With r2SCAN, we obtain for a neutral vacant aluminum site (Va(Al)) in Al₄Co₃Fe in #123 (site 2h at 0.5 0.5 0.14, Al-rich) (remark: ends as Co on Al's site beside a vacancy of Co) an unrelaxed E_form of 3.55 eV and a change in net magnetic moment of 1.8 μB.
Calculations on Te on Sb's site in Sr4SbAsO in I4mm with r2SCAN+rVV10 with HSE06 band edges yield a (+1/0) defect level above the top of the valence band of 1.73 eV and a donor ionization energy (+1/0) of 0.01 eV.
With r2SCAN, we obtain for a single Ga ↔ Ti site swap in Ga₄Ti₅ in #193 (charge: 0) a swap energy ΔE_swap for two nearby atoms of 1.50 eV.
Calculations on a neutral vacant platinum site (Va(Pt)) in PtY₂ in #62 (Pt-rich) with r2SCAN yield an E_f of 3.91 eV.
Calculations on a vacant oxygen site (Va(O)) in Al₃Sr₃Ge₂SbO₁₄ in #150 (site 2d at 1/3 2/3 0.82, in the growth that favours it most) with r2SCAN with HSE06 band edges (remark: further charges may be stable) yield a defect formation energy with EF halfway between the VBM and CBM of 0.87 eV.
With r2SCAN, we obtain for the (101) surface of Li2CuW2O8 in P-1 (ending in Li over O and O, from the bulk band edges) an ionisation energy of 6.23 eV.
Calculations on a (110) slab of Cu₃BiSe₄ in #121 (top layer a half layer of Se, then BiCuSe₂) with r2SCAN yield a WF of 4.90 eV.
With HSE06 on a learned potential's paths, we obtain for interstitial hafnium diffusion in half-Heusler SnPdHf (path: the easiest) a diffusion energy barrier of 2.43 eV.
With r2SCAN, we obtain for a small electron polaron in MgBi₂O₅ in #61 (remark: no self-trapped carrier was found) a trapping energy E_trap of 0.00 eV.
Calculations on a (100) slab of orthorhombic Sb₂Se₃ in #62 (top layer Se, then Sb, from the bulk band edges) with r2SCAN+rVV10 yield an ionisation energy of 5.05 eV. When it is measured, the ionisation energy is 5.13 eV (orthorhombic, Pbnm setting, (100) face, XPS valence band edge and secondary electron cut-off).
With r2SCAN, we obtain for the (11-20) surface of Y4PdAg2Ga in R-3m (ending in Y4PdAg2Ga over Y4PdAg2Ga) a vertical relaxation of surface yttrium (negative towards the centre of the slab) of 0.04 angstrom, a vertical relaxation of surface silver (negative towards the centre of the slab) of -0.13 angstrom, a vertical relaxation of surface gallium (negative towards the centre of the slab) of 0.01 angstrom and a vertical relaxation of surface palladium (negative towards the centre of the slab) of -0.40 angstrom.
With PBE0, we obtain for the hafnium–silicon complex (Hf(Zr)–Si(Zr)) in m-ZrO₂ (remark: some electrons of Hf_Zr–Si_Zr(-2) may be the host's own) a (−1/−2) defect level above the top of the valence band of 5.23 eV.
Calculations on a nickel-for-gallium substitution (Ni(Ga)) in GaAgTeSe in #9 (in the growth that favours it most) with r2SCAN+rVV10 with HSE06 band edges yield a defect formation energy with EF halfway between the VBM and CBM of 0.86 eV.
Calculations on a (110) slab of α-V₂Cu₂O₇ (top layer 3 O (out of CuVO₄), then CuVO (out of CuVO₄) and V, from the bulk band edges) with r2SCAN yield a CBM depth below vacuum of 6.36 eV.
With HSE06, we obtain for the fluorine–magnesium complex (F(O)–Mg(Hf)) in m-HfO₂ a complex binding energy for F(O)[+1] + Mg(Hf)[−2] → (F(O)–Mg(Hf))[−1] (> 0 is attractive) of 1.04 eV.
With HSE06, we obtain for a random alloy of ScNb0.75Ta0.25O4 in P2/c a gap from the valence-band maximum to the conduction-band edge at zone-boundary k = (0.5, 0, 0) of 5.57 eV.
With DD-RSH-CAM, we obtain for a tin-for-indium substitution (Sn(In)) in In₂SrSe₄ in #70 (site 32h at 0.12 0.25 0.49) a (+1/0) defect level above the top of the valence band of 2.27 eV, a donor ionization energy (+1/0) of 0.74 eV, an acceptor ionization energy (0/−1) of 2.38 eV and a (0/−1) defect level below the bottom of the conduction band of 0.63 eV.
With r2SCAN with HSE06 band edges, we obtain for interstitial Be in BeS in R3m (remark: further charges may be stable) a (+2/+1) defect level above the top of the valence band of 3.15 eV, a (+2/+1) defect level below the bottom of the conduction band of 0.95 eV, a (+1/0) defect level above the top of the valence band of 3.45 eV and a donor ionization energy (+1/0) of 0.65 eV.
With r2SCAN+U, we obtain for a (111) slab of TaFeBa₂O₆ in #225 (top layer a half layer of Fe, then BaO₃) a vertical relaxation of surface iron (negative towards the centre of the slab) of -0.48 angstrom.
With r2SCAN with HSE06 band edges, we obtain for Tl on Pb's site in NaPbB5O9 in P21/c a (+1/0) defect level above the top of the valence band of 1.72 eV, a donor ionization energy (+1/0) of 4.23 eV, an acceptor ionization energy (0/−1) of 1.95 eV and a (0/−1) defect level below the bottom of the conduction band of 4.00 eV.
Calculations on a fluorine-for-oxygen substitution (F(O)) in coesite (SiO₂) in #15 (site 8f at 0.21 0.46 0.98) with r2SCAN with HSE06 band edges yield a ZPL (h⁺ capture at q = 0) of 5.29 eV, a structural relaxation energy after a defect of charge 0 captures a hole of 2.58 eV, an avg. phonon energy (h⁺ capture at q = 0) of 64 meV, a lower-bound Huang-Rhys factor for capture of a hole by the defect with charge 0 of 40.4, a classical nonradiative hole-trapping barrier (defect charge 0 before capture) of 0.71 eV and an emission peak energy for radiative hole capture in charge state 0 of 2.71 eV.
Calculations on aluminum on the zinc site (Al(Zn)) in defect chalcopyrite Al₂ZnTe₄ with HSE06 yield a (+1/−1) defect level above the top of the valence band of 2.15 eV and a (+1/−1) defect level below the bottom of the conduction band of 0.29 eV.
With r2SCAN+rVV10 with HSE06 band edges, we obtain for a native indium interstitial (Inᵢ) in In₂Ba₃P₄ in #15 (in the growth that favours it most) (remark: further charges may be stable) a defect formation energy with EF halfway between the VBM and CBM of 1.95 eV.
Calculations on a (100) slab of SnPb₃Te₄ in #221 (top layer Pb₂Te₂, then PbSnTe₂, from the bulk band edges) with r2SCAN+rVV10 yield an ionisation energy of 3.77 eV.